Computed values

crystal & space group & expt. & functional & result \\
\hline
KSiBO4 & C2 & - & HSE06 & formation energy -2.62 eV/atom \\
CoO2 & P-62c & - & r²SCAN+U & largest atomic moment 2.83 μB; magnetisation 0.00 T; lead of parallel spins over the best other order -591 meV per magnetic atom \\
Pb3Mo2F12 & P-6 & - & PBEsol & volume 18.4 Å³/atom \\
TlSrPbTaO6 & P21 & - & DD-r²SCANH with spin-orbit coupling & excess of the least direct gap over the band gap by DD-r2SCANH 0.14 eV \\
(SClF2)(AsF6) & P21 & - & r²SCAN+D4 & volume 15.0 Å³/atom \\
KPdCrF6 & F-43m & - & r2SCAN & volume 14.9 Å³/atom \\
LiBeP & P4/nmm & volume 13.15 Å³/atom (diffraction) & r²SCAN+rVV10 & volume 13.0 Å³/atom \\
VO(AsO4) & Cc & - & r²SCAN+U & calculated least direct gap 2.45 eV \\
VSiO3 & R-3 & - & r²SCAN linear response & Curie-Weiss temperature by linear response -1807 K; magnon speed by linear response 90.4 km/s \\
CsCl-type MnNi & - & - & r2SCAN & largest atomic moment 3.78 μB; magnetisation 2.25 T; size of the spin polarisation at Fermi level 39 %; lead of parallel spins over the best other order 125 meV per magnetic atom \\
Ca2Sn5Ge & P4/mmm & - & r2SCAN & volume 25.5 Å³/atom \\
NaFe3O5 & Cc & - & PBE & formation energy -1.38 eV/atom \\
Ag6Sn5Se8 & P3m1 & - & PBE & volume 25.3 Å³/atom \\
GdCrO3 & Cmcm & GdCrO3 (Pnma): band gap 3.21 eV (powder, UV-Vis diffuse reflectance) & r²SCAN+U & calculated least direct gap 2.76 eV \\
Sr2ZrGeO6 & R32 & - & r2SCAN & formation energy -3.01 eV/atom \\
Sr2BN2(N3) & R-3m & - & HSE06 & calculated least direct gap 3.69 eV \\